Computed values

formula & symmetry & system & functional & remark & result & measured \\
\hline
SrAuO$_2$ & C2/m, no. 12 & - & evGW@r2SCAN & - & calculated energy gap 3.7 eV & - \\
MnRh$_2$Sb & I4/mmm, no. 139 & - & PBEsol & - & C12 145.1 GPa; C13 170.4 GPa; C33 290.1 GPa; C44 84.50 GPa; maximum site-projected spin moment 3.582 μB; magnetocrystalline anisotropy energy per unit volume (positive values favor an easy axis) -1.635 MJ/m³ & - \\
super-tetragonal bismuth ferrite & - & - & MGGAC & - & total magnetic moment per atom 0.0 Bohr magnetons per atom & BiFeO3 (perovskite): saturation moment per atom 0.01 μB (in a saturating field, 5 K, weak ferromagnetism of canted antiferromagnet, epitaxial film, SQUID magnetometry) \\
Hf$_4$N$_3$ & C2/m, no. 12 & under biaxial strain of -3% in the (001) plane & r2SCAN & - & density of states within about 0.2 eV of the Fermi energy 0.336 states/eV per atom; total energy per atom referenced to zero strain 33.26 meV atom⁻¹; average in-plane normal stress (+ tensile, − compressive) -13.93 GPa & - \\
NbPt2Al & Fm-3m & on the lattice of NbRu2Al & PBEsol & - & density of states within about 0.2 eV of the Fermi energy 0.747 states/eV per atom; avg. Fermi velocity v$_F$ 4.669 10⁵ m/s & - \\
MnFe$_5$Ga$_4$ & P4/mmm, no. 123 & - & PBEsol & - & lowest q = 0 optical phonon frequency ν$_{opt}$ (minus sign if imaginary) 91.29 cm-1 & - \\
CeZnIn & P63/mmc & - & rev-vdW-DF2 & - & total magnetic moment per atom 0.3 Bohr magnetons per atom & - \\
Zr$_4$GeC$_2$Se & P$\bar{6}$m2, no. 187 & - & PBEsol & - & V/N 16 Å³ per atom & - \\
Y$_6$Ru$_4$ZnCd & P4/mmm, no. 123 & 3 GPa & r2SCAN & - & V/N 21 Å³ per atom & - \\
Cs3RbSe2 & P-4m2 & - & HSE06 & - & E$_{form}$ -1.2 eV/atom & - \\
C4H7I2NS2 & Cc & at 5 GPa & MS-PBEl & - & calculated energy gap 2.6 eV & - \\
Mg$_5$PbSSe$_5$ & R3, no. 146 & with the lattice vectors of Mg$_5$HgSSe$_5$ & B3LYP & - & calculated minimum direct energy gap 3.403 eV & - \\
Cu$_3$Al$_2$InSe$_6$ & C2, no. 5 & - & HSE06+D3 & - & lattice parameter a 12.59 angstrom; b lattice parameter 5.619 angstrom; lattice constant c 7.976 angstrom; ρ 5.175 g/cm³; average nearest-neighbor distance ⟨d$_{NN}$⟩ 2.459 angstrom; interaxial angle β in the conventional cell 108.6 ° & - \\
Mo$_2$NbW$_5$ & Cmmm, no. 65 & - & HSE06 & - & V/N 16 Å³ per atom & - \\
CO$_2$ (carbon dioxide) & P4$_2$/mnm, no. 136 & 2 GPa & rVV10 & without LO-TO splitting & highest phonon wavenumber at q = 0 (without LO–TO splitting) 2279 cm-1 & CO2 (alpha-CO2 (cubic), Pa-3): highest zone-centre phonon 2344 cm⁻¹ (film, 65 K, infrared transmission spectroscopy) \\
Os4Rh5 & I4/mmm & - & r2SCAN & - & ρ 16.97 g/cm³; average nearest-neighbor distance ⟨d$_{NN}$⟩ 2.636 angstrom; lattice parameter a 8.094 angstrom; lattice constant c 3.811 angstrom; average distance from the Rh site to its 12 nearest neighbors 2.710 angstrom & - \\
Sn$_2$Ge$_2$SeTe$_3$ & Cm, no. 8 & - & PBEsol & - & calculated minimum direct energy gap 0.262 eV & - \\
Ag$_7$Al & Pmmm, no. 47 & - & PET-OMAD-S (machine-learned potential) & without LO-TO splitting & highest phonon wavenumber at q = 0 (without LO–TO splitting) 223 cm-1 & - \\
DyIBr & P2$_1$/m, no. 11 & with the lattice vectors of LaIBr & rVV10 & - & average nearest-neighbor distance ⟨d$_{NN}$⟩ 3.021 angstrom; average distance from the Dy site to its 6 nearest neighbors 3.056 angstrom & - \\
Sc2Cu2Al & Immm & - & PET-OMat-S (machine-learned potential) & - & bulk modulus 91 GPa & - \\
α-niobium dioxide & I4$_1$/a, no. 88 & - & CAM-B3LYP & - & lowest q = 0 optical phonon frequency ν$_{opt}$ (minus sign if imaginary) 79.65 cm-1 & - \\
Fe13Ge3 & Pm-3m & -1.5% uniaxial strain along [110] & r2SCAN & - & V/N 12 Å³ per atom & - \\
MnFe$_4$Pt$_2$Ni & Pm, no. 6 & - & PBEsol & doubtful: it relaxed to a cell whose proportions differ from the given one's by over 8% & density of states within about 0.4 eV of the Fermi energy 1.142 states/eV per atom; spin polarisation near the Fermi level -9.90 %; maximum site-projected spin moment 2.934 μB; energy relative to the ordered Pmmm structure 105.9 meV atom⁻¹ & - \\
Mg3Hg3Se2Te4 & P3m1 & - & MACE-MPA-0 (machine-learned potential) & - & Voigt–Reuss–Hill shear modulus 12.92 GPa; Young's modulus (Voigt–Reuss–Hill average) 34.48 GPa; C11 54.28 GPa; C12 28.89 GPa; C13 22.80 GPa; C33 54.33 GPa & - \\